InSbSi2Te6 (space group R3, No. 146) (temperature: 600, bands: hse06, carriers: holes, doping: 19) was studied in phonons at Γ and the response to a field (r2SCAN+rVV10), where its static permittivity entered in the AMSET transport calculation equals 24.0 and its polar phonon effective energy ħω_eff equals 16 meV.
CdTiO3 (space group Pna21, No. 33) was studied in r2SCANh, where its cell volume per atom equals 10.9 A^3/atom. Experiment gives it a volume of 11.03 Å³/atom (diffraction).
GeSi5 (space group Pmma, No. 51) was studied in r2SCAN+rVV10, where its B0 equals 95 GPa.
Fe5Co5Al6Si4 (space group P4/m, No. 83) was studied in r2SCAN, where its heat of formation equals -0.41 eV/atom.
KTmS2 (space group R-3m) was studied in r2SCAN+rVV10, where its cell volume per atom equals 24.6 A^3/atom. As measured, KTmS2 (R-3m) has a volume of 24.92 Å³/atom (293 K, diffraction).
BeSi2O5 (space group P2/c, No. 13) was studied in r2SCAN, where its shear modulus μ equals 59 GPa and its Young modulus equals 142 GPa.
Cd3Te2S (space group Cc, No. 9) was studied in r2SCAN, where its magnetic moment per atom equals 0.00 μ_B/atom.
Within r2SCAN+rVV10, Cd2SnSiAs4(100) (space group I-4, No. 82) is found to have a specific surface energy of 0.85 J/m².